Computed values

## trigonal tellurium
PET-OMat-S (machine-learned potential) results
remark: doubtful: it relaxed to a cell whose proportions differ from the given one's by over 8%
cell volume per atom: 35.2 Å³ per atom
experiment: volume = 33.94 Å³/atom (diffraction)

## cubic perovskite BiAlO3 [Pm-3m], at 2 GPa
PBEsol results
cell volume per atom: 10.5 Å³ per atom

## KTi₂TaO₆ [P4mm]
RPBE results
remark: not the ground state
cell volume per atom: 15.1 Å³ per atom

## zinc telluride
WC results
cell volume per atom: 27.8 Å³ per atom
experiment: volume = 28.08 Å³/atom (diffraction)

## Mo₃C [Cmcm], at 6 GPa
MACE-MPA-0 (machine-learned potential) results
cell volume per atom: 12.6 Å³ per atom

## cubic strontium titanium trioxide [Pm3̄m]
PBEsol results
cell volume per atom: 11.9 Å³ per atom
experiment: volume = 11.91 Å³/atom (diffraction)

## AuCu₅Sn₆ [P3̄m1], at 8 GPa
r2SCAN results
cell volume per atom: 17.9 Å³ per atom

## Lu₂ScAlO₆ [I4/m], at 3 GPa
r2SCAN results
cell volume per atom: 10.8 Å³ per atom

## alpha-Si3N4 [P31c]
PBE results
cell volume per atom: 10.7 Å³ per atom
experiment: volume = 10.49 Å³/atom (diffraction)

## lutetium orthotantalate [P2₁/c]
PBE results
cell volume per atom: 12.6 Å³ per atom
experiment: LuTaO4 (P2/c): volume = 11.92 Å³/atom (diffraction)

## Sb₄S₄BrI₃ [Pm], -0.5% uniaxial strain along [001]
PET-OMat-S+D3(BJ) (machine-learned potential) results
cell volume per atom: 28.2 Å³ per atom

## In₄Ga₄Sb₃As₅ [P3m1]
PBE results
cell volume per atom: 29.1 Å³ per atom

## YZr₂Ni₃Al₃ [Imm2]
PBE results
cell volume per atom: 16.7 Å³ per atom

## Pt2AgCu5 [Cmmm], +1.5% biaxial strain in the (010) plane
SevenNet-l3i5 (machine-learned potential) results
cell volume per atom: 13.8 Å³ per atom

## PdCrO₂ [C2/m]
PBE results
cell volume per atom: 11.4 Å³ per atom

## LiAg₂Cd [Fm3̄m]
vdW-DF-cx results
cell volume per atom: 17.1 Å³ per atom